DFT results

GaAlN2 in R-3m, No. 166, +2% biaxial strain in the (0001) plane
functional: GGA-PBEsol
cell volume per atom: 9.2 Å^3/atom

Ba3Ti2SnO9 in Cmmm, No. 65, -2% biaxial strain in the (001) plane
functional: GGA-PBE
cell parameter a: 5.645 Å
lattice parameter b: 16.94 Å
c-axis length: 4.150 Å
crystal density: 6.449 g/cm^3
mean NN distance: 2.150 Å
minimum first-shell distance around Ti: 1.949 Å

GaAl2 in C2/c, No. 15, at 16 GPa
functional: GGA-PBEsol
maximum first-shell Al–neighbour separation r_max: 2.753 Å
change in cell volume: -14.01 %

HfZrNbN3 in I4mm, No. 107, -1% biaxial strain in the (110) plane
functional: r²SCAN
remark: doubtful: the average over energy may be far from the value at the Fermi level itself, and can even change the other way
near-Fermi-level density of states (DOS, window half-width ≈ 0.2 eV): 0.311 states/eV per atom

InGaTe2 in I222
functional: DFT-LDA
cell volume per atom: 27.3 Å^3/atom

WCrO4 in Immm, No. 71
functional: DFT-LDA
magnetization M: 0.00 μB/atom

GaB4N5 in R3m, No. 160
functional: r²SCAN
cell parameter a: 2.684 Å
c-axis length: 33.28 Å
crystal density: 4.390 g/cm^3
mean NN distance: 1.569 Å

CdGe2SnTe5 in P3m1
functional: rev-vdW-DF2
near-Fermi-level density of states (DOS, window half-width ≈ 0.2 eV): 0.600 states/eV per atom

Al2GeO5 in Pnma, No. 62
functional: GGA-PBE
cell volume per atom: 11.3 Å^3/atom

Na2MgSn in P6_3/mmc, No. 194
functional: GGA-PBEsol
cell parameter a: 5.020 Å
c-axis length: 9.959 Å
crystal density: 2.888 g/cm^3
mean NN distance: 3.090 Å
minimum first-shell distance around Mg: 2.898 Å
maximum first-shell Mg–neighbour separation r_max: 2.898 Å
measured: a = 5.049, c = 10.095 Å (single crystal, single-crystal X-ray diffraction)

SrAuSi3 in I4mm, No. 107, +2.25% biaxial strain in the (001) plane
functional: revPBE+D3(BJ)
cell volume per atom: 19.2 Å^3/atom

ZrWSi2 in Pmmm
functional: DFT-LDA
near-Fermi-level density of states (DOS, window half-width ≈ 0.2 eV): 0.558 states/eV per atom
average electron speed at the Fermi level: 5.427 10⁵ m/s

bunsenite (nickel monoxide), at 15 GPa
functional: GGA-PBE
remark: doubtful
computed band-gap energy: 0.00 eV
measured: NiO (NaCl type, Fm-3m) at ambient pressure: band gap = 4.0 eV

LaGdO2S in P3m1, -3% uniaxial strain along [11-20]
functional: GGA-PBE
cell parameter a: 3.974 Å
c-axis length: 6.874 Å
crystal density: 6.498 g/cm^3
mean NN distance: 2.455 Å
minimum first-shell distance around La: 2.367 Å
maximum first-shell La–neighbour separation r_max: 2.447 Å

Sn3Ge4Si3 in R3m, No. 160
functional: GGA-PBEsol
remark: without LO-TO splitting
maximum zone-center phonon frequency (no LO-TO splitting): 371 cm⁻¹

SnSiGe2 in P-4m2, No. 115, +1% biaxial strain in the (001) plane
functional: RPBE
strain energy Es: 1.624 meV/atom
mean in-plane stress σ∥ (positive = tensile): 0.966 GPa

ScInN2 in Pmn21
functional: DFT-LDA
CBM effective mass: 0.34 m₀

Heusler TiFe2Sn, -1.5% biaxial strain in the (001) plane
functional: GGA-PBEsol
strain energy Es: 7.954 meV/atom
mean in-plane stress σ∥ (positive = tensile): -6.192 GPa
average electron speed at the Fermi level: 1.868 10⁵ m/s

BZO in P4mm, No. 99, on the lattice of PbZrO3
functional: GGA-PBE
computed direct band gap: 3.332 eV
measured: unstrained BaZrO3 (cubic perovskite, Pm-3m): smallest direct gap = 4.86 eV (UV-visible transmittance)

cadmium diphosphate in C2/m, No. 12
functional: GGA-PBE
hole effective mass mh* harmonically averaged over directions: 1.627 m₀
Voigt–Reuss–Hill shear modulus: 38.06 GPa
isotropic Young's modulus in the Voigt–Reuss–Hill (VRH) scheme: 101.7 GPa
Poisson's ratio from the Hill-averaged bulk and shear moduli: 0.336
polycrystalline longitudinal elastic wave velocity vl: 5.763 km/s

GeSi2O6 in C2, +2% uniaxial strain along [100]
functional: DFT-LDA
remark: doubtful: it includes the strain energy of another functional's geometry
strain energy Es: 4.204 meV/atom

HgZnSSe in R3m, +2% uniaxial strain along [0001]
functional: Stillinger-Weber (force field)
cell volume per atom: 24.2 Å^3/atom

LiV2O4 spinel, -4.5% uniaxial strain along [001], other dimensions held
functional: DFT-LDA
magnetization M: 0.28 μB/atom

RuMo4 in I4/mmm, No. 139
functional: GGA-PBE
cell volume per atom: 15.7 Å^3/atom

Sn2GeSi3N8 in C2, No. 5, +1.6% biaxial strain in the (001) plane
functional: PBEsol+D3
computed direct band gap: 1.691 eV

In6WO12 in R-3, +3% biaxial strain in the (0001) plane
functional: GGA-PBEsol
remark: doubtful
strain energy Es: 15.65 meV/atom

NbCrSi in P-62m, No. 189, -0.8% uniaxial strain along [11-20]
functional: PET-OMat-S (machine-learned potential)
cell volume per atom: 14.1 Å^3/atom

MnFe2Pd4Ni5 in Pmm2, No. 25
functional: vdW-DF-C09
magnetization M: 1.17 μB/atom

GaAgO2 in P6_3/mmc, No. 194, on the lattice of ScAgO2
functional: GGA-PBE
mean NN distance: 2.117 Å
mean bond length between the Ga site and its 6 nearest neighbours: 2.108 Å

GaY5N6 in Cm
functional: PBE0@PBE
computed band-gap energy: 2.62 eV

barium diselenide in I4/mmm, No. 139
functional: HSE03
computed band-gap energy: 1.78 eV

InGaO3 in Cm
functional: GGA-PBE
cell parameter a: 12.88 Å
lattice parameter b: 3.272 Å
c-axis length: 6.133 Å
crystal density: 6.092 g/cm^3
mean NN distance: 1.963 Å
β (conventional cell): 101.3 deg